Task: estimate the PBE+U result for Pb2FeNbO6 in Fm-3m.
Answer: volume per atom 13.2 Å3/atom

Task: estimate the DFT (r2SCAN) result for Ba3Fe2TiO8 in Ama2, no. 40.
Answer: largest single-site spin moment (m_max) 3.950 μ_B

Q: What does DFT (PBEsol) give for MoSiC2 in P6_3mc, no. 186 (-1% biaxial strain in the (0001) plane)?
A: The density of states N(E) averaged over approximately E_F ± 0.2 eV is 0.376 states/eV per atom, the energy difference ΔE with respect to the unstrained lattice is 3.457 meV per atom and the mean in-plane stress (negative in compression) is -4.676 GPa.

Q: What does PBE+D3(BJ) give for PbTiCSn in Pmm2, no. 25 (at 2 GPa)?
A: The density of states N(E) averaged over approximately E_F ± 0.2 eV is 0.573 states/eV per atom.

Q: What does PBE+U give for Ba4WMn3O12 in Im-3m?
A: The enthalpy of formation is -2.59 eV atom⁻¹.

Task: estimate the GFN1-xTB (tight binding) result for ordered Al0.5Ga1.5O3 in Cm, no. 8.
Answer: volume per atom 11.1 Å3/atom

In the lab, CuInO2 (R-3m) shows a volume of 13.60 Å³/atom (diffraction).
Task: estimate the MACE-MPA-0 (machine-learned potential) result for CuInO2 in P3m1, no. 156.
Answer: volume per atom 14.5 Å3/atom

Q: What does DFT (PBEsol) give for LiPdSn2 in Fm-3m, no. 225?
A: The volume per atom is 18.6 Å3/atom.

Task: estimate the DFT (PBEsol) result for HfTiSi2O8 in Pmmm, no. 47 (-4.5% biaxial strain in the (010) plane).
Answer: theoretical E_g^dir 1.319 eV

Task: estimate the DFT (PBEsol) result for Co3NiSi8 in Cmmm, no. 65 (+1.6% biaxial strain in the (001) plane).
Answer: cell parameter a 7.639 angstrom, cell length b 10.82 angstrom, lattice constant c 3.714 angstrom, ρ 4.977 g/cc, nearest-neighbor distance averaged over all atoms 2.307 angstrom and minimum first-shell coordination distance d_min of Ni 2.329 angstrom

Q: What does DFT (PBEsol) give for KVTe2 in R3m, no. 160?
A: The ρ is 5.067 g/cc, the nearest-neighbor distance averaged over all atoms is 2.925 angstrom, the cell parameter a is 4.041 angstrom, the lattice constant c is 24.00 angstrom and the mean bond length between the Te site and its 3 nearest neighbours is 2.759 angstrom.

Task: estimate the DFT-LDA result for ordered Sn0.5Ge0.1Si0.4 in Imm2, no. 44 (-3% biaxial strain in the (001) plane).
Answer: largest Sn–ligand distance in the first coordination shell 2.759 angstrom and relative change in the (001) interplanar spacing 2.644 %

Experiment gives unstrained SrSnO3 (Pnma) an optical gap of 4.1 eV (roughly, an indirect gap, at an unstated temperature).
Q: What does GW (G0W0 from LDA) give for SrSnO3 in Pm-3m, no. 221 (on the lattice of SrTiO3)?
A: The theoretical E_g is 5.13 eV.

Task: estimate the HSE06@PBE result for Ge3N4 in I-43d, no. 220 (on the lattice of Zr3N4).
Answer: theoretical E_g^dir 3.913 eV

Q: What does PW91 give for NbAsP in Cm (-0.75% uniaxial strain along [010])?
A: The density of states N(E) averaged over approximately E_F ± 0.4 eV is 0.150 states/eV per atom.

Task: estimate the DFT (r2SCAN) result for AlTaO4 in P-4m2, no. 115 (remark: doubtful).
Answer: conduction-band effective mass 0.86 m0

Q: What does HSE03 give for YSc2In3N6 in C2/m, no. 12 (+1.5% biaxial strain in the (010) plane, other dimensions held)?
A: The theoretical E_g^dir is 2.821 eV.

In experiments on unstrained SiO2 (phase not stated), the band gap is 9.0 eV (300 K).
Q: What does HSE06@PBE give for orthorhombic tridymite (SiO2) in C222_1, no. 20 (-1.5% uniaxial strain along [010])?
A: The theoretical E_g is 7.39 eV.

Q: What does DFT (PBEsol) give for B12GeC2 in Cm, no. 8 (-1.2% uniaxial strain along [001])?
A: The volume per atom is 8.0 Å3/atom.

Task: estimate the r2SCAN+D3(BJ) result for an ultrathin sheet of BSb.
Answer: ionization potential 4.66 eV

Task: estimate the DFT (PBEsol) result for RuNi in P4/mmm, no. 123 (+1.5% shear strain between [001] and [100]) (remark: without LO-TO splitting).
Answer: ω_max(Γ) 246 cm⁻¹

Task: estimate the PBE+D3(BJ) result for ordered Ga0.625Al0.375Te in P3m1, no. 156.
Answer: volume per atom 30.1 Å3/atom

Q: What does vdW-DF-cx give for SnSi2O6 in C2, no. 5?
A: The theoretical E_g^dir is 3.569 eV.

Task: estimate the MACE-MPA-0 (machine-learned potential) result for Zn2Al5 in C2/m, no. 12 (+3% biaxial strain in the (001) plane, other dimensions held).
Answer: energy difference ΔE with respect to the unstrained lattice 13.81 meV per atom and mean in-plane stress (negative in compression) 4.248 GPa

Q: What does DFT (PBE) give for InYAl2N4 in P-42m (+0.5% biaxial strain in the (110) plane)?
A: The relative change in the (110) interplanar spacing is -0.359 %.

Task: estimate the DFT (r2SCAN) result for GeSiO4 in Cc (remark: doubtful).
Answer: hole conductivity effective mass (directional harmonic mean) 7.268 m0

Task: estimate the DFT (PBEsol) result for LiAgP2S6 in C2, no. 5 (-0.5% biaxial strain in the (010) plane).
Answer: energy difference ΔE with respect to the unstrained lattice 0.205 meV per atom and mean in-plane stress (negative in compression) -0.228 GPa

Q: What does DFT (r2SCAN) give for Li3Fe4CoO8 in P-1, no. 2?
A: The magnetization M is 0.23 Bohr magnetons per atom.

When PbTiO3 (P4mm) is measured, the volume is 12.66 Å³/atom (90 K, diffraction).
Q: What does MACE-MPA-0+D3(BJ) (machine-learned potential) give for tetragonal PbTiO3?
A: The volume per atom is 13.0 Å3/atom.

In experiments on unstrained BaTiO3 (Pm-3m), the band gap is 3.41 eV (thermal gap from high-temperature equilibrium conductivity (above 600 C), conductivity minimum vs PO2).
Q: What does hybrid DFT (HSE06) give for cubic perovskite BaTiO3 (-0.8% biaxial strain in the (001) plane)?
A: The theoretical E_g is 3.08 eV.

Q: What does DFT-LDA give for NaLiFe2F6 in Amm2, no. 38 (-1% uniaxial strain along [001])?
A: The magnetization M is 0.80 Bohr magnetons per atom.

Task: estimate the DFT (PBEsol) result for Rh2O3(III)-type In2O3 (+2.25% shear strain between [100] and [001]).
Answer: energy difference ΔE with respect to the unstrained lattice 1.441 meV per atom and shear stress component 1.657 GPa